derived from HSE06, and from the study of self-trapping (r²SCAN, with the carrier's self-interaction removed), with any spin-orbit correction gives KBaCeTaO6 in F-43m a theoretical bandgap with any SOC correction, minus the depth of the electron polaron level of 2.35 eV.
r2SCAN meta-GGA predicts that LaRhSi2 in Cmcm, #63 has a ΔHf of -0.99 eV atom⁻¹.
r2SCAN meta-GGA predicts that CdAl4P4Se in R3m, #160 has a B0 of 82 GPa.
r2SCAN meta-GGA predicts that NaLi5Ga8Sb2Te12 in P1, #1 has a G of 15 GPa and an E of 40 GPa.
r2SCAN meta-GGA predicts that the (110) face of double perovskite Ba2CaTeO6 has a surface formation energy of 1.24 J/m^2.
r2SCAN meta-GGA predicts that Tl4P2O7 in P-3m1 has an atomic volume of 16.7 A^3/atom.
r2SCAN meta-GGA predicts that Th2CSb in R-3m, #166 has a ΔHf of -0.72 eV atom⁻¹.
HSE06 hybrid DFT predicts that BaTiSiO5 in P2_1/c, #14 has a ΔHf of -3.13 eV atom⁻¹.
r²SCAN+rVV10, against HSE06's band edges gives P on S's site in MgCdZn2S4 in I-4 an acceptor transition level relative to the valence band maximum of 1.35 eV, an ionisation energy of the defect's deepest level with respect to the closer band edge of 1.35 eV, a peak position of the acceptor luminescence band of 1.48 eV and a classical carrier capture barrier ΔEb of 1.27 eV.
HSE06 with spin-orbit coupling where it matters, averaged at 300 K, over all directions gives Zn2Al2Te5 in C2 (carriers: holes) an average hole effective mass (HSE06) of 0.43 m_e.
r2SCAN meta-GGA predicts that Tl2HfO3 in Cmcm, #63 has a ΔHf of -2.14 eV atom⁻¹.
r²SCAN+U+rVV10 predicts that Ti7F27 in P1 has a ΔHf of -3.55 eV atom⁻¹.
r2SCAN meta-GGA predicts that YBiSc2(BO3)4 in P1 has a B0 of 111 GPa.
r2SCAN meta-GGA gives the (102) face of LiAc2AgO4 in P2_1, #4 a surface formation energy of 0.73 J/m^2.
r2SCAN meta-GGA gives Hf5C4Bi3 in C2/m, #12 a theoretical bandgap energy of 0.00 eV.
r²SCAN+rVV10 predicts that Ba3Zr2S7 in C2, #5 has an atomic volume of 26.5 A^3/atom. Experiment gives Ba3Zr2S7 (I4/mmm) a volume of 26.55 Å³/atom (295 K, diffraction).
r2SCAN meta-GGA predicts that BaRh8Ga6Bi2 in P4/nmm has a ΔHf of -0.66 eV atom⁻¹.
r2SCAN meta-GGA predicts that In8W7Se22 in P-6 has a mass density of 6.40 g/cm^3, an energy above the lowest-energy combination of other phases of 38 meV per atom and a cohesive energy Ec of 4.13 eV atom⁻¹.
r²SCAN+U gives R-manganese dioxide an atomic volume of 10.0 A^3/atom. In the lab, it shows a volume of 9.85 Å³/atom (diffraction).
r2SCAN meta-GGA gives BaSrAs2 in P-62m an atomic volume of 33.7 A^3/atom.
r²SCAN+rVV10 gives MgMo2O6 in P4_2/mnm, #136 a G of 102 GPa and an E of 259 GPa.
r²SCAN+rVV10 predicts that a neutral Ag vacancy in Na2AgSb in Cmcm has a ΔM_tot per vacancy of 0.97 μ_B.
r2SCAN meta-GGA predicts that Ag3Mg6ZnAl2Te12 in I-42m has a B0 of 41 GPa.
r²SCAN+rVV10 gives V2O3(SO4)2 in C2, #5 a mass density of 3.20 g/cm^3 and a cohesive energy Ec of 5.01 eV atom⁻¹.